MgZnO2 [P4/mmm] by LDA -> mean clamped-ion dielectric constant 4.297, polarization-averaged long-wavelength refractive index 2.073
WMoSe3Te [P3m1] by HSE06@PBE -> computed widest band gap in the vicinity of the Fermi level 1.224 eV, computed E_LUMO − E_HOMO 1.224 eV
Sr3CrN3 [P63/m], (0001) slab, t_film = 5.2 Å by GGA-PBE (remark: doubtful) -> EA 1.9 eV
CsRbSiAs2 [Ima2] by GGA-PBEsol -> unit-cell edge length a 6.401 Å, b 14.09 Å, lattice parameter c 7.402 Å
galena (lead monosulfide), (001) slab, t_film = 9.0 Å by LDA (remark: doubtful: it includes the strain energy of another functional's geometry) -> E_surf 0.4 J m-2
germanium carbide [P-6m2], neutral missing Ge atom, 36-atom simulation cell by GGA-PBEsol -> average outward breathing displacement of the defect's nearest neighbours 0.226 Å, maximum atomic displacement in the host lattice 0.226 Å
TiSnGe4O12 [C2] by revTPSS -> formation energy per atom -1.9 eV atom⁻¹
beta-gallium monoselenide [P63/mmc], isolated sheet, 2 monolayers by MS2 -> IP 5.7 eV [measured: GaSe (P-6m2): ionisation energy 5.4 eV (ultraviolet photoemission in ultrahigh vacuum)]